{"compound": "NaTl-type LiCd", "space_group": "Fd-3m", "method": "DFT (r2SCAN)", "formation energy per atom [eV per atom]": -0.3}
{"compound": "BaCaIrH5", "space_group": "P4/nmm", "method": "DD-r²SCANH with spin-orbit coupling", "theoretical band gap Eg [eV]": 1.3}
{"compound": "tetragonal LaCoSi", "space_group": "P4/nmm", "system": "double counting: fixed, kelvin: 600", "method": "PBEsol+DMFT at 600 K with a fixed double counting, paramagnetic", "charge gap of the paramagnetic DMFT solution [eV]": 0.0, "DFT+DMFT mass enhancement factor": 1.6, "DMFT Sommerfeld coefficient per mole of formula units [mJ/(mol K²)]": 11.6, "largest screened local moment along one axis from paramagnetic DMFT [Bohr magnetons]": 0.3, "largest DMFT instantaneous local moment m_inst along the spin quantisation axis [Bohr magnetons]": 1.43}
{"compound": "Mg2SnO4", "space_group": "P4122", "method": "G0W0 with the Bethe-Salpeter equation (from r²SCAN)", "G0W0-BSE energy of the first direct exciton [eV]": 5.46, "theoretical exciton binding energy included in the optical gap [eV]": 0.42}
{"compound": "orthorhombic CoMnO2", "space_group": "Pmn21", "method": "a test of r²SCAN+U's magnetic order (no splitting calculated)", "average altermagnetic spin splitting (HSE06) [eV]": 0.000}
{"compound": "tetragonal Be4MnN4F", "space_group": "I-4", "method": "r²SCAN+rVV10", "volume [Å^3/atom]": 8}
{"compound": "Ba3Fe2O5Br2", "space_group": "I213", "method": "r²SCAN+U+rVV10", "volume [Å^3/atom]": 21, "lab value": "volume 20.86 Å³/atom (diffraction)"}
{"compound": "monoclinic KCrF3", "method": "DFT (PBE)", "largest atom-resolved magnetic moment [Bohr magnetons]": 3.04, "Js [T]": 0.00, "energy of the lowest non-ferromagnetic order relative to the ferromagnetic state [meV per magnetic atom]": -9, "lab value": "ordered moment 3.34 μB (for Cr, at 10 K, by neutron diffraction, on a polycrystal)"}
{"compound": "inverse spinel MgIn2O4", "space_group": "Imma", "method": "DFT (r2SCAN)", "formation energy per atom [eV per atom]": -2.1}
{"compound": "tetragonal Rb2ThO2Cl2", "space_group": "I4/mmm", "method": "hybrid DFT (HSE06)", "formation energy per atom [eV per atom]": -2.7}
{"compound": "monoclinic Ag3NiSbO5", "space_group": "C2/m", "method": "DFT (r2SCAN)", "formation energy per atom [eV per atom]": -0.9}
{"compound": "rhombohedral Ag2TiCl6", "space_group": "R-3", "method": "hybrid DFT (HSE06)", "theoretical Eg (direct) [eV]": 2.81}
{"compound": "BaIn2Te4", "space_group": "I422", "method": "HSEsol", "theoretical band gap Eg [eV]": 1.5}
{"compound": "orthorhombic K2Cu3F11", "space_group": "Immm", "method": "DFT (r2SCAN)", "formation energy per atom [eV per atom]": -2.0}
{"compound": "trigonal SmZn3N3", "space_group": "P3m1", "method": "DFT (r2SCAN)", "remark": "4f moments left out", "net spin moment [μB/atom]": 0.0}
{"compound": "ScNiB2", "space_group": "Pnma", "method": "DFT (PBE)", "density [g/cm3]": 4.99, "signed distance to the hull of all other phases (positive above) [meV/atom]": 87, "cohesive energy Ec [eV per atom]": 5.95, "density of states at the Fermi level [per eV per atom]": 0.50}
{"compound": "monoclinic Mg2(OH)3Cl", "space_group": "Pm", "method": "rev-vdW-DF2", "formation energy per atom [eV per atom]": -1.9, "lab value": "(Mg(OH)2)3MgCl2 (phase not stated): formation enthalpy -3462.2 kJ/mol (298 K)"}
{"compound": "La6Mn4P4O7", "space_group": "Pccm", "method": "DFT (r2SCAN)", "net spin moment [μB/atom]": 0.0}
{"compound": "CaRhO3", "space_group": "Cmcm", "method": "DFT (r2SCAN)", "current spin polarization P (maximized over direction) [%]": 0.0, "maximum altermagnetic spin splitting [eV]": 0.00, "average altermagnetic (AM) splitting of opposite-spin bands [eV]": 0.000, "altermagnetic (AM) stabilisation energy ΔE = min(E_non-AM) − min(EAM) [meV per magnetic atom]": -49.1}
{"compound": "hexagonal MnOsAs", "space_group": "P-62m", "method": "DFT (r2SCAN)", "largest atom-resolved magnetic moment [Bohr magnetons]": 3.91, "Js [T]": 1.05, "magnitude of the spin polarization at the Fermi level [%]": 35, "energy of the lowest non-ferromagnetic order relative to the ferromagnetic state [meV per magnetic atom]": 10}
{"compound": "triclinic ZrNbI5", "space_group": "P1", "method": "r²SCAN+D4", "formation energy per atom [eV per atom]": -0.9}
{"compound": "monoclinic NiNbO4", "space_group": "P2/c", "method": "r²SCAN+U", "volume [Å^3/atom]": 10}
{"compound": "Cs2TlYF6", "space_group": "Fm-3m", "method": "DFT (r2SCAN)", "density [g/cm3]": 4.98, "cohesive energy Ec [eV per atom]": 4.63}
{"compound": "BaRh2AsP", "space_group": "I4mm", "method": "DFT (r2SCAN)", "density [g/cm3]": 7.23, "signed distance to the hull of all other phases (positive above) [meV/atom]": 2, "cohesive energy Ec [eV per atom]": 4.86, "density of states at the Fermi level [per eV per atom]": 0.66}
{"compound": "orthorhombic Be2AlB", "space_group": "Cmcm", "method": "DFT (r2SCAN)", "volume [Å^3/atom]": 9}
{"compound": "Ti2O3", "space_group": "C2/m", "method": "DFT (PBEsol)", "net spin moment [μB/atom]": 0.0}
{"compound": "monoclinic NaBSe2", "space_group": "C2/m", "method": "DFT (r2SCAN)", "shear elastic modulus [GPa]": 6, "Young's modulus of elasticity [GPa]": 15}
{"compound": "orthorhombic LiBi3O4I2", "space_group": "Cmcm", "method": "hybrid DFT (HSE06)", "theoretical Eg (direct) [eV]": 3.23}
{"compound": "orthorhombic MgSeO3", "space_group": "Pnma", "method": "an optimally tuned hybrid (PBE-based)", "tuned SR EXX fraction [%]": 27.6, "quadratic spread of the Wannier function used to tune the functional [Å²]": 0.95}
{"compound": "monoclinic Cs2TlGdO4", "space_group": "P21", "method": "DFT (r2SCAN)", "theoretical Eg (direct) [eV]": 2.55}
{"compound": "monoclinic PdTa2S6", "space_group": "C2/m", "method": "DFT (r2SCAN)", "density [g/cm3]": 6.48, "signed distance to the hull of all other phases (positive above) [meV/atom]": 47, "cohesive energy Ec [eV per atom]": 5.10}
{"compound": "Ba5H2Se3F10", "space_group": "P1", "method": "GW (G0W0 from HSE06)", "theoretical band gap Eg [eV]": 3.5}